We ran PBE on a nanosheet of SnGeTe4 and found that its density of states within about 0.2 eV of the Fermi level is 0.581 states/eV per atom.
We ran PBEsol on Al2CoCu in P4/mmm and found that its lattice constant a is 2.841 Å, its lattice constant c is 5.975 Å, its density is 6.076 g/cm³, its mean distance to the nearest neighbour is 2.477 Å, its shortest distance from Co to its first shell of neighbours is 2.450 Å and its longest distance from Co to its first shell of neighbours is 2.450 Å.
When goethite (HFeO2) in Pnma, orthorhombic (+3% (010) biaxial strain) is calculated with PBE, the computed band gap is 0.39 eV.
When PbAs2O6 in P-31m, trigonal (P = 7.5 GPa) is calculated with HSE06, the computed smallest direct gap is 4.068 eV.
In experiments on unstrained TlBiSe2 (rhombohedral, R-3m), a = 4.24, c = 22.33 Å. We ran PBEsol on TlBiSe2 in R-3m, rhombohedral (+1.2% (0001) biaxial strain) and found that its lattice constant a is 4.291 Å, its lattice constant c is 21.87 Å, its density is 8.159 g/cm³, its mean distance to the nearest neighbour is 3.021 Å, its shortest distance from Tl to its first shell of neighbours is 3.198 Å and its longest distance from Tl to its first shell of neighbours is 3.198 Å.
When HfVO4 in Cmmm, orthorhombic (uniaxial [001] strain of -1%) is calculated with PBE, the density of states within about 0.2 eV of the Fermi level is 0.546 states/eV per atom, the spin polarisation near the Fermi level is 100 %, the largest spin moment on one atom is 1.030 μB, the energy relative to the unstrained cell is 1.198 meV/atom and the uniaxial stress, positive in tension is -2.867 GPa.
When WReO6 in P4/mmm, tetragonal (+1.5% equibiaxial strain in (001), other strain components zero) is calculated with PBEsol, the computed band gap is 0.00 eV.
We ran PET-OMat-S (machine-learned potential) on InGaAlP3 in P3m1, trigonal and found that its formation energy is -0.40 eV per atom.
We ran SevenNet-0+D3(BJ) (machine-learned potential) on Pb2BiNbO6 in Amm2 and found that its lowest optical phonon at the zone centre (negative if imaginary) is 44.86 cm⁻¹.
We ran PBE on FePtNi6 in P4/mmm, tetragonal (uniaxial ε_[110] = +3%, ε_⊥ = 0) and found that its mean distance to the nearest neighbour is 2.520 Å, its shortest distance from Fe to its first shell of neighbours is 2.510 Å and its longest distance from Fe to its first shell of neighbours is 2.628 Å.
When Ta3V3B8 in Cm is calculated with r²SCAN, the volume is 9.5 Å³ per atom.
We ran PET-MAD-S 1.6 (machine-learned potential) on Li4AsH in I41/a and found that its lowest optical phonon at the zone centre (negative if imaginary) is 98.13 cm⁻¹.
When Ta3Nb4VN8 in Cm, monoclinic (+2.4% equibiaxial strain in (001), other strain components zero) is calculated with r²SCAN, the mean distance to the nearest neighbour is 2.213 Å, the shortest distance from Ta to its first shell of neighbours is 2.204 Å and the longest distance from Ta to its first shell of neighbours is 2.264 Å.
As measured, Al (Fm-3m) has a C44 of 28 GPa (fcc, single crystal, 300 K, literature measurements). We ran r²SCAN on Al in Fm-3m, cubic and found that its elastic constant C44 is 50.10 GPa.
Experimentally, GaP (F-43m) has a highest zone-centre phonon of 366 cm⁻¹ (300 K, infrared reflectivity). We ran PBE+D3(BJ) on GaP in R-3m, rhombohedral (remark: without LO-TO splitting) and found that its highest zone-center phonon is 467 cm⁻¹.
We ran Stillinger-Weber (force field) on a nanosheet of W2Se3S (uniaxial strain of +2% parallel to the shortest primitive vector) and found that its energy relative to the unstrained cell is 4.575 meV/atom and its uniaxial stress, positive in tension is 2.377 N/m.
We ran PBEsol on La5Pb3 in P63/mcm, hexagonal and found that its density of states within about 0.4 eV of the Fermi level is 1.063 states/eV per atom.
When TiTaNi4 in F-43m is calculated with MACE-MPA-0 (machine-learned potential), the bulk modulus is 205 GPa.
In the lab, LaScO3 (Pnma) shows a band gap of 6.0 eV (onset of optical conductivity). We ran HSEsol on LaScO3 in R-3c and found that its computed smallest direct gap is 5.794 eV.
We ran PBEsol on GaAl2PAs2 in P3m1, trigonal (P = 1 GPa) and found that its static dielectric constant is 12.2.
We ran PBEsol on SnPbSe2 in R-3m, rhombohedral (-1.2% (10-10) biaxial strain) and found that its lattice constant a is 4.283 Å, its lattice constant c is 20.64 Å, its density is 7.438 g/cm³, its mean distance to the nearest neighbour is 2.980 Å, its shortest distance from Sn to its first shell of neighbours is 2.963 Å and its longest distance from Sn to its first shell of neighbours is 2.978 Å.
We ran PBEsol on HfZrTiN3 in C2/m (+0.5% biaxial strain in the (001) plane) and found that its volume is 10.9 Å³ per atom.
When Sr2MgOsO6 in Fm-3m, cubic is calculated with PBEsol, the formation energy is -2.32 eV per atom.
We ran PBEsol on K3TaO8 in I-42m, tetragonal (-0.75% (001) biaxial strain) (remark: doubtful: two programs disagree under PBEsol) and found that its hole mass (harmonic mean over directions) is 3.555 m_e.